crystal  space group  system  method  result  observed
ZrHf<sub>3</sub>O<sub>8</sub>  Amm2  +3% uniaxial strain along [001]  BLYP  E<sub>strained</sub> − E<sub>unstrained</sub> 6.340 meV per atom; uniaxial normal stress (compression negative) 5.367 GPa  -
tantalum disilicide  I4/mmm  -  r2SCAN  cell volume per atom 14.5 Å3/atom  TaSi2 (P6422): volume 14.47 Å³/atom (diffraction)